DFT results

orthorhombic SrZnPd4 (Cmmm, orthorhombic) / r2SCAN / mass per unit volume 8.786 g/cm³ / mean nearest-neighbour (NN) spacing 2.695 Å / a 5.562 Å / b-axis length 8.925 Å / cell length c 4.407 Å / average nearest-neighbor distance around Zn (CN = 6) 2.627 Å
hexagonal calcium zinc oxysulfide (P63mc, hexagonal), uniaxially strained by -0.75% along [11-20] / SCAN0 / theoretical energy band gap 5.05 eV; vs experiment: unstrained CaZnOS (P63mc): band gap = 3.7 eV (experimental value quoted from Sambrook et al. 2007)
Mo3W5 (Cmmm) / SCAN / near-Fermi-level density of states (DOS, window half-width ≈ 0.2 eV) 0.404 states/eV per atom
tetragonal PtAl (P4/nmm, tetragonal) / RPA@r2SCAN / formation energy -0.99 eV per atom; vs experiment: PtAl (P213): formation enthalpy = -199.9 kJ/mol (quoted from the de Boer and Pretorius compilations)
monoclinic Al2BiSbTe4 (P2/m, monoclinic), 2 GPa / TM / near-Fermi-level density of states (DOS, window half-width ≈ 0.2 eV) 0.425 states/eV per atom
tetragonal Zr3Si (I4/mmm, tetragonal) / r2SCAN+rVV10 (remark: doubtful: it includes the strain energy of another functional's geometry) / formation energy -0.35 eV per atom; vs experiment: Zr3Si (P42/n): formation enthalpy = -52 kcal/mol (single crystal, 298.15 K)
tetragonal Cu8Ga (I4/mmm, tetragonal) / r2SCAN (remark: without LO-TO splitting) / highest-frequency Γ mode without LO–TO splitting 222 cm^-1
rhombohedral MnNi4Ga3 (R-3m, rhombohedral) / r2SCAN (remark: without LO-TO splitting) / highest-frequency Γ mode without LO–TO splitting 252 cm^-1